Simulation summary

formula & symmetry & case & method & remark & result & measured \\
\hline
monoclinic ZnPbAsSb & #9 & at the lattice parameters of ZnSnAsSb & DFT-PBEsol & - & theoretical band gap 0.00 eV & - \\
tetragonal Pt2MgGa & #123 & - & HISS+SOC & - & theoretical band gap 0.00 eV & - \\
trigonal ZnGa2SnO6 & #164 & - & PBEsol+U+D3(BJ) & - & volume 11.4 Å³ per atom & - \\
Mg3HgSe4 & Cmmm & - & DFT-PBEsol & - & volume 21.2 Å³ per atom & - \\
TaNiGa & I4mm & - & DFT (r2SCAN) & without LO-TO splitting & top optical phonon 230 cm⁻¹ & - \\
tetragonal SrIrGe3 & #107 & - & DFT (r2SCAN) & without LO-TO splitting & top optical phonon 234 cm⁻¹ & - \\
trigonal Ga3NPSb & #156 & - & DFT (r2SCAN) & - & lowest optical phonon at the zone centre (negative if imaginary) 49.84 cm⁻¹ & - \\
tetragonal CoPdSn4 & #123 & - & MACE-MPA-0 (machine-learned potential) & - & shear modulus (Hill average) 27.86 GPa; Young's modulus (Hill average) 74.82 GPa; elastic constant C11 114.1 GPa; elastic constant C12 69.96 GPa; elastic constant C13 53.69 GPa; elastic constant C33 132.3 GPa & - \\
trigonal Fe2CoIr6 & #162 & biaxially strained by +3% in the (0001) plane & DFT-PBEsol & - & strain normal to the (0001) plane -1.530 % & - \\
WRh4 & I4/mmm & - & DFT-PBEsol & - & volume 14.0 Å³ per atom & - \\
CdPbF6 & R-3 & +3% biaxial strain in the (0001) plane, other dimensions held & DFT-PBEsol & - & energy relative to the unstrained cell 1.684 meV/atom; mean in-plane stress, positive in tension 0.509 GPa & - \\
monoclinic NaPS2 & #15 & - & DFT-PBEsol & - & mean distance from the P site to its 2 nearest neighbours 2.129 Å & - \\
monoclinic rhodium silicide & #14 & - & DFT (r2SCAN) & - & volume 13.2 Å³ per atom & volume 13.04 Å³/atom (diffraction) \\
rhombohedral CsNbI6 & #166 & - & DFT-PBEsol & without LO-TO splitting & top optical phonon 178 cm⁻¹ & - \\
monoclinic In2NbVO8 & #3 & - & hybrid DFT (HSE06) & - & theoretical band gap 3.51 eV & - \\
trigonal TiNb5Al2C4 & #156 & - & hybrid DFT (HSE06) & doubtful: it includes the strain energy of another functional's geometry & energy of formation -0.75 eV per atom & - \\
tetragonal rubidium lithium molybdate & #82 & - & AM05 & - & volume 18.8 Å³ per atom & - \\
trigonal GaSb3N3As & #156 & - & PET-OMAD-S (machine-learned potential) & doubtful: the cell is unstable against strain in DFT & shear modulus (Hill average) 22.76 GPa; Young's modulus (Hill average) 59.60 GPa; elastic constant C11 79.05 GPa; elastic constant C12 45.50 GPa; elastic constant C13 29.96 GPa; elastic constant C33 100.4 GPa & - \\
hexagonal ordered Ba0.5Ca0.5As & #187 & uniaxial strain ∥ [1-100]: +1% & DFT-PBEsol & - & volume 30.6 Å³ per atom & - \\
rhombohedral VPbO2 & #166 & - & SevenNet-l3i5 (machine-learned potential) & - & lowest optical phonon at the zone centre (negative if imaginary) 48.01 cm⁻¹ & - \\
YScAl4 & F-43m & - & DFT-PBEsol & without LO-TO splitting & top optical phonon 432 cm⁻¹ & - \\
Sc2S & P-3m1 & - & SevenNet-l3i5 (machine-learned potential) & without LO-TO splitting & top optical phonon 293 cm⁻¹ & - \\
SrGaAlS4 & P4/nbm & - & hybrid DFT (HSE06) & - & theoretical smallest direct gap 4.119 eV; hole mass (harmonic mean over directions) 0.858 m_e & - \\
monoclinic ScIn2AlO6 & #12 & - & WC & - & theoretical smallest direct gap 1.606 eV & - \\